Task: estimate the DFT (PBEsol) result for CdHgZn3S5 (space group R3m).
Answer: V/N 21 Å3/atom

Q: What does r2SCAN meta-GGA give for Al substituting for Y in Y2ScGaN4 (space group R-3m) (1 in 8)?
A: The a-axis length is 3.327 Å, the c-axis lattice parameter is 31.76 Å, the ⟨d⟩ from the doped site to its 6 NNs is 2.206 Å and the relative variation of the volume per atom is 0.257 %.

Q: What does PBE+D4 give for Al4BSb3As2 (space group Cm) (remark: doubtful: it includes the strain energy of another functional's geometry)?
A: The heat of formation is 0.0 eV atom⁻¹.

Task: estimate the WC result for a Si_Al center in InGaAlAs3 (space group P3m1) (25% Si doping) (remark: doubtful).
Answer: total spin magnetic moment of the cell 0.336 Bohr magnetons and highest spin moment of any atom 0.045 Bohr magnetons

Q: What does DFT-LDA give for a Zr_Hf center in HfWN2 (space group P-6m2) (25% Zr doping)?
A: The density of states within about 0.4 eV of the Fermi energy is 0.189 states/eV per atom.

Q: What does DFT (PBE) give for a neutral v_Nb center in Li2TaNbO6 (space group R3) (40 atoms per supercell)?
A: The highest spin moment of any atom is 0.815 Bohr magnetons.

Q: What does DFT-LDA give for Hf substituting for Ta in YTaC2 (space group R-3m) (1 in 7)?
A: The a-axis length is 3.264 Å, the c-axis lattice parameter is 16.53 Å, the ⟨d⟩ from the doped site to its 6 NNs is 2.276 Å and the relative variation of the volume per atom is 0.987 %.

Task: estimate the DFT (PBE) result for a Ga_Si center (6-fold site) in IrPtSi2 (space group P2_1/m) (12.5% Ga doping).
Answer: a-axis length 5.516 Å, lattice constant b 3.526 Å, c-axis lattice parameter 6.192 Å, ⟨d⟩ from the doped site to its 6 NNs 2.582 Å and relative variation of the volume per atom 0.865 %

Task: estimate the DFT (PBE) result for ordered Hf0.5Zr0.5N(100) surface (space group Pmmn) (7.9-Å-thick slab).
Answer: vacuum work function 3.7 eV

Task: estimate the DFT (PBEsol) result for Pt(110) surface (space group Fm-3m) (15.2-Å-thick slab).
Answer: average nearest-neighbor distance ⟨dNN⟩ 2.708 Å, distance between the top and bottom atomic planes of the slab 13.59 Å and closest atom–atom distance 2.671 Å

Task: estimate the DFT (PBEsol) result for ordered Mg0.5Zn0.5(100) surface (space group Pmmn) (9.3-Å-thick slab).
Answer: surface formation energy 1.0 J m-2

Q: What does r2SCAN+rVV10 give for a neutral v_Cr center (4-fold site) in Cr2F5 (space group C2/c) (28-site supercell, μ_Cr at the Cr-rich limit) (remark: doubtful: it includes the strain energy of another functional's geometry)?
A: The E_f is 2.6 eV.

Q: What does PET-OMat-S (machine-learned potential) give for a neutral v_Zn center (site 1 of 6) in Zn6S2Se3Te (space group Pm) (24-atom supercell, elemental reference states)?
A: The E_f is 2.6 eV.

Q: What does DFT (PBEsol) give for a neutral phosphorus antisite on the lutetium site in zircon-type lutetium orthophosphate (simulation box of 36 atoms)?
A: The mean outward displacement of first-shell atoms from the defect site is 0.008 Å and the largest atomic shift in the host crystal is 0.276 Å.

Q: What does rSCAN give for Ti2SiGe (space group C2/m)?
A: The heat of formation is -0.5 eV atom⁻¹.

Task: estimate the DFT (PBE) result for InGaAsSb(11-20) surface (space group P3m1) (6.6-Å-thick slab).
Answer: average nearest-neighbor distance ⟨dNN⟩ 2.575 Å, distance between the top and bottom atomic planes of the slab 4.899 Å and closest atom–atom distance 2.453 Å

Task: estimate the DFT-LDA result for TiO(11-20) surface (space group P-6m2) (5.6-Å-thick slab).
Answer: density of states within about 0.2 eV of the Fermi energy 0.981 states/eV per atom

Q: What does DFT (PBE) give for ordered In0.5Al0.5Sb (space group R3m)?
A: The computed largest Eg near the Fermi energy is 0.497 eV and the computed HOMO-LUMO gap is 0.497 eV.

Q: What does DFT (PBE) give for rutile VO2 (space group P42/mnm)?
A: The V/N is 10 Å3/atom.
Experimentally, it has a volume of 9.77 Å³/atom (diffraction).

Task: estimate the SevenNet-l3i5 (machine-learned potential) result for K2Mg2SbAs (space group Imma).
Answer: VRH shear modulus G 11.97 GPa, Young's modulus (Voigt–Reuss–Hill average) 30.62 GPa, largest normal-mode wavenumber at the simulation cell's Brillouin-zone center 230.3 cm^-1, formation energy referenced to the P4/nmm phases of KMgAs and KMgSb 10.18 meV/atom, Poisson's ratio (Hill) 0.279 and polycrystalline longitudinal sound velocity 3.643 km/s

Q: What does WC give for AuScO2(10-10) surface (space group P6_3/mmc) (5.6-Å-thick slab)?
A: The valence band maximum below the vacuum level is 5.5 eV.

Task: estimate the DFT (PBEsol) result for a neutral H_i center in ordered Sn0.75Si0.25O2 (space group Cmmm) (24 atoms per supercell).
Answer: largest atomic shift in the host crystal 0.283 Å

Task: estimate the DFT (PBE) result for a Cd_Ga center in ordered Ga0.25Sc0.75N (space group Pmm2) (1 out of 4).
Answer: substitution energy E_sub 2.0 eV

Task: estimate the DFT (PBE) result for HfTi2Nb2N5 (space group C2/m).
Answer: density of states within about 0.4 eV of the Fermi energy 0.406 states/eV per atom

Q: What does RPBE give for the (100) surface of HfO2 (space group Pca21) (10.4 Å film)?
A: The conduction band minimum below the vacuum level is 2.8 eV.
In experiments on HfO2 (phase not stated), the electron affinity is 2.5 eV.

Q: What does r2SCAN meta-GGA give for a neutral Sn_Ge center in GeSi3C3Sn (space group P3m1) (32-atom supercell, elemental reference states) (remark: doubtful)?
A: The E_f is 2.0 eV.

Q: What does DFT (PBE) give for SrMgO4 (space group P2_1/c) (remark: doubtful: it includes the strain energy of another functional's geometry)?
A: The heat of formation is -1.7 eV atom⁻¹.

Q: What does DFT (PBEsol) give for a Ge_Si center (next to 2 Ni, 4 Pt and 5 Si) in PtNiSi2 (space group Pm) (8.33% Ge doping)?
A: The density of states within about 0.4 eV of the Fermi energy is 0.284 states/eV per atom.

Task: estimate the PBE+U+D3(BJ) result for CuInF4(100) surface (space group C2/m) (13.7-Å-thick slab).
Answer: vacuum work function 5.8 eV

Q: What does SCAN give for ZrTi2Ta2N5 (space group Immm) (remark: doubtful: it includes the strain energy of another functional's geometry)?
A: The heat of formation is -1.6 eV atom⁻¹.

Q: What does DFT (PBE) give for ZrTi3S6O2 (space group Amm2)?
A: The V/N is 18 Å3/atom.

Task: estimate the r2SCAN meta-GGA result for the (010) surface of Ta2WMoSi8 (space group Cmm2) (4.0 Å film).
Answer: density of states within about 0.2 eV of the Fermi energy 0.828 states/eV per atom